Computed values

- MnFe5Pd2 in Pmmm, +1% biaxial strain in the (001) plane: r2SCAN density of states within about 0.2 eV of the Fermi energy 0.610 states/eV per atom, degree of spin polarisation around EF -54.39 %, largest atomic spin magnetic moment 3.855 μB, strain energy 1.092 meV/atom, mean in-plane normal stress in the tension-positive convention 1.172 GPa
- TiSn₂S₄Se₂ in No. 8: LDA (remark: doubtful: it includes the strain energy of another functional's geometry) ΔHf -0.78 eV per atom
- WCo₃ in No. 187: r2SCAN density of states within about 0.2 eV of the Fermi energy 0.940 states/eV per atom, Fermi velocity averaged over the Fermi surface 3.092 10⁵ m/s, degree of spin polarisation around EF -50.75 %, largest atomic spin magnetic moment 1.964 μB
- Sc₃RhCo₂ in No. 139, I4/mmm site ordering, fraction of unlike pairs = 67%: PET-OMat-S (machine-learned potential) mean atomic volume 15.8 Å³ per atom
- Cu5Li4 in I4/mmm: PBEsol (remark: doubtful) density of states within about 0.2 eV of the Fermi energy 0.340 states/eV per atom
- Ag₅SbS₄ in No. 12: SOGGA ΔHf -0.04 eV per atom
- RbCuCoTe₂ in No. 119, in the unit cell of RbCuMnTe₂: MS-PBEl magnetic moment 0.56 μB/atom
- AgSbTe2 in Cmmm: HSE12 computed Eg 0.00 eV; vs experiment: AgSbTe2 (alloy, Fm-3m): optical gap = 0.38 eV (295 K, infrared diffuse reflectance onset)
- Sr₄Te₃ in No. 166: PBEsol mean atomic volume 39.5 Å³ per atom
- NpB₂Ge in No. 166: PET-OMat-S (machine-learned potential) (remark: without LO-TO splitting) ω_max(Γ) 875 cm⁻¹
- Pd₆AlSb in No. 38: PBEsol (remark: doubtful: it relaxed to a cell whose proportions differ from the given one's by over 8%) density of states within about 0.4 eV of the Fermi energy 0.451 states/eV per atom, energy difference ΔE with respect to the P4/mmm ordered configuration 2.023 meV/atom
- NiSiP₂ in No. 115, (001)-plane biaxial strain: +0.5%: HSE06 computed Eg 0.00 eV